## IrO₂ (P4₂/mnm), ε_biax = +0.8% in the (001) plane
LDA results
volume: 10.4 Å³ per atom
measured: unstrained IrO2 (P42/mnm): volume 10.68 Å³/atom (diffraction)

## Ge5Si (P3m1), +0.75% biaxial strain in the (11-20) plane
PBEsol results
volume: 22.7 Å³ per atom

## B1 SrS
PBEsol results
volume: 26.7 Å³ per atom
measured: volume 27.27 Å³/atom (diffraction)

## defect chalcopyrite CdAl₂S₄ (I4̄)
LDA results
volume: 21.3 Å³ per atom
measured: volume 22.82 Å³/atom (diffraction)

## B2NAs (P-4m2)
revTPSS results
volume: 9.5 Å³ per atom

## NaZnSb (P4/nmm), ε_biax = +1% in the (001) plane
PET-OMAD-S (machine-learned potential) results
volume: 24.1 Å³ per atom
measured: unstrained NaZnSb (P4/nmm): volume 24.61 Å³/atom (diffraction)

## Na (Im-3m), at 4 GPa
revTPSS results
volume: 27.3 Å³ per atom
measured: Na (Im-3m) at ambient pressure: volume 37.71 Å³/atom (5 K, diffraction)

## ScAl₂N₃ (P3m1), +1% [0001] uniaxial strain
PBE results
volume: 12.0 Å³ per atom

## GaAlN₂ (P4/mmm), ε_biax = +1.2% in the (001) plane
PBEsol results
volume: 9.0 Å³ per atom

## β-brass (CuZn) (Pm3̄m)
PET-OMat-S (machine-learned potential) results
volume: 13.0 Å³ per atom
measured: volume 12.77 Å³/atom (diffraction)

## strontiofluorite (SrF₂), at 5 GPa
PBEsol results
volume: 14.9 Å³ per atom
measured: SrF2 (Fm-3m) at ambient pressure: volume 16.26 Å³/atom (diffraction)

## L12 AuCu₃, at 8 GPa
EAM (force field) results
volume: 12.6 Å³ per atom
measured: AuCu3 (Pm-3m) at ambient pressure: volume 13.08 Å³/atom (diffraction)

## Mo₂Al₃ (I4/mmm)
PET-OMAD-S (machine-learned potential) results
volume: 15.2 Å³ per atom

## Zr₂RuSi (P6₃/mmc)
AM05 results
volume: 18.3 Å³ per atom

## AuSb2 (Pa-3), at 4 GPa
LDA results
volume: 23.8 Å³ per atom
measured: AuSb2 (Pa-3) at ambient pressure: volume 24.60 Å³/atom (diffraction)

## Al₂BSb₃ (I4̄m2)
r2SCAN results
volume: 25.6 Å³ per atom

## rutile SnO₂, ε_biax = +1.5% in the (001) plane
AM05 results
volume: 12.4 Å³ per atom
measured: unstrained SnO2 (P42/mnm): volume 11.92 Å³/atom (diffraction)

## cubic GaAs, at 1 GPa
PET-OMAD-S (machine-learned potential) results
volume: 22.4 Å³ per atom
measured: GaAs (F-43m) at ambient pressure: volume 22.59 Å³/atom (diffraction)

## AuGa₂ (Fm3̄m)
revPBE results
volume: 20.9 Å³ per atom
measured: volume 18.57 Å³/atom (diffraction)

## Ti (P6/mmm), at 8 GPa
GFN1-xTB (tight binding) results
volume: 17.4 Å³ per atom
measured: Ti (P63/mmc) at ambient pressure: volume 17.64 Å³/atom (diffraction)

## φ-AgIn2 (I4/mcm), -1% biaxial strain in the (001) plane
PET-MAD-S 1.6 (machine-learned potential) results
volume: 22.3 Å³ per atom
measured: unstrained AgIn2 (I4/mcm): volume 22.17 Å³/atom (diffraction)

## PtAgCu₂ (I4̄m2)
PBEsol results
volume: 13.7 Å³ per atom

## rock-salt ScS (Fm3̄m)
PBEsol results
volume: 17.1 Å³ per atom
measured: volume 17.23 Å³/atom (diffraction)

## Ti₂PtAl (I4/mmm)
EAM (force field) results
remark: doubtful: it relaxed to a cell whose proportions differ from the given one's by over 8%
volume: 16.5 Å³ per atom